Within PBE, a (11-20)-oriented surface of Ti2CSn MAX phase (6.3 Å thick) is found to have a calculated band gap of 0.00 eV. Within LDA, Cu2CdSnTe4 in Fmm2 is found to have a calculated band gap of 0.00 eV. A sheet of 1T-SnSe2 in P-3m1 (1 layer) was studied in HSE06@PBE, where its calculated band gap equals 1.38 eV. In the lab, bulk SnSe2 (P-3m1) shows a band gap of 1.23 eV (piezoreflectance and absorption). Within RPBE, ordered Sn0.25Si0.75 in R3m, #160 is found to have a calculated band gap of 0.22 eV. RbAuI3 in C2/m was studied in PBE, where its calculated band gap equals 0.46 eV. Measurements on it find a band gap of 1.11 eV (distorted double perovskite, monoclinic, powder absorption spectroscopy). A (100)-oriented surface of hafnium dioxide in P42/nmc, #137 (5.4 Å thick) was studied in HSE06@PBE, where its calculated band gap equals 4.29 eV. Experimentally, bulk HfO2 (amorphous) has a band gap of 5.7 eV (electron energy loss spectroscopy). Within LDA, a (001) slab of yttrium mononitride (thickness ≈ 12 Å, Sc substituted for the outermost Y) is found to have a calculated band gap of 0.00 eV. Hg2Zn2Se2TeS in R3m was studied in WC, where its calculated band gap equals 0.00 eV.